DFT results

1. GaAsSe3 in Cmc2_1: rev-vdW-DF2 volume 23 Å³ per atom
2. AgIn3Sb2Te2 in Fmm2: HSE06+D3 volume 33 Å³ per atom
3. Y2MnCo2 in Cmce: DFT (r2SCAN) volume 19 Å³ per atom
4. Li4Zr3S8 in P4_132: DFT (r2SCAN) volume 19 Å³ per atom
5. ZrGe2O6 in P4_2/mnm, no spin: DFT (r2SCAN) volume 11 Å³ per atom
6. In7IrSe20 in P1: r²SCAN+rVV10 volume 28 Å³ per atom
7. La4TiN5 in I4: DFT (r2SCAN) volume 17 Å³ per atom
8. Mg5HgO6 in C2/m: DFT (r2SCAN) volume 10 Å³ per atom
9. La3ZrSb5 in P63/mcm: r²SCAN+rVV10 volume 28 Å³ per atom
10. Cd2Zn2TeSe3 in C2: DFT (r2SCAN) volume 27 Å³ per atom
11. Nb16C in P4/mmm, no spin: DFT (r2SCAN) volume 18 Å³ per atom
12. Sr2Pd4In3 in Cmce: DFT (r2SCAN) volume 22 Å³ per atom
13. HfZr2Ir3 in Immm: DFT (r2SCAN) volume 18 Å³ per atom
14. CaAu2Si in Cmcm: DFT (r2SCAN) volume 21 Å³ per atom
15. Ba2ZnGe2O7 in P-42_1m: DFT (r2SCAN) volume 16 Å³ per atom
16. CsSb2S4 in P-1: DFT (r2SCAN) volume 30 Å³ per atom
17. CdIn4Sb4Se in Imm2: HSE06+D3 volume 32 Å³ per atom
18. Sc2TeS2 in Immm: r²SCAN+rVV10 volume 25 Å³ per atom
19. Sc3HfSi8 in Pmm2: DFT (r2SCAN) volume 17 Å³ per atom
20. vulcanite (copper monotelluride) in Pmmn: DFT-LDA volume 21 Å³ per atom [measured: volume 21.37 Å³/atom (diffraction)]
21. Pb9TiO11 in P4: HSE06+D3 volume 18 Å³ per atom
22. CoSn-type iron monostannide: DFT (r2SCAN) volume 18 Å³ per atom [measured: volume 18.15 Å³/atom (diffraction)]
23. NaScHfO4 in Pmc2_1: DFT (r2SCAN) volume 12 Å³ per atom
24. Ba2GeSe4 in P21/m: r²SCAN+rVV10 volume 31 Å³ per atom [measured: volume 30.72 Å³/atom (diffraction)]
25. Rb2Ti2Se5 in C2/m: r²SCAN+rVV10 volume 31 Å³ per atom
26. DySiO in R-3m: vdW-DF3-opt2 volume 17 Å³ per atom
27. ordered InTe0.5Se0.5 in P-6m2: DFT (r2SCAN) volume 34 Å³ per atom
28. PtGeSe in Pca2_1: r²SCAN+rVV10 volume 18 Å³ per atom [measured: volume 18.24 Å³/atom (diffraction)]
29. MoCoB in Pnma: DFT (r2SCAN) volume 10 Å³ per atom [measured: volume 10.39 Å³/atom (diffraction)]
30. SrTa2O6 in Imma: DFT (r2SCAN) volume 16 Å³ per atom [measured: SrTa2O6 (Pnma): volume 13.12 Å³/atom (diffraction)]
31. Li13P4N10Br3 in Fm-3m: hybrid DFT (HSE06) volume 11 Å³ per atom [measured: volume 11.70 Å³/atom (298 K, diffraction)]
32. TbFe8Al4 in I4/mmm: DFT (r2SCAN) volume 14 Å³ per atom